DFT results

crystal & space group & case & experiment & functional & remark & net magnetic moment [μB/atom] \\
\hline
ZrFe6Ge6 & P6/mmm & - & - & optB88-vdW & - & 0.82 \\
rutile-type MnF$_2$ & - & under biaxial strain of +1.2% in the (001) plane & - & PW91 & not the ground state & 1.67 \\
tetragonal CrMn$_2$GaN & No. 123 & -3% (001) biaxial strain, out-of-plane dimension fixed & - & LDA & - & 0.32 \\
CoPtFe & P3m1 & - & - & PW91 & - & 1.57 \\
MnZnPd2 & Pmmm & on the lattice of MnCoPd2 & - & GGA-PBEsol & - & 1.07 \\
FeCoPtNi & Pmmm & +4.5% shear strain between [010] and [100] & unstrained FeCoPtNi (alloy, Fm-3m): saturation moment per atom 1.452 μB (50 K, isothermal magnetization) & LDA & - & 1.31 \\
monoclinic HfMn$_3$Fe$_3$Ge$_6$ & No. 3 & -1% strain applied along the [100] axis & - & GGA-PBEsol & - & 0.74 \\
trigonal VSe$_2$ & No. 164 & - & - & LDA & not the ground state; doubtful & 0.00 \\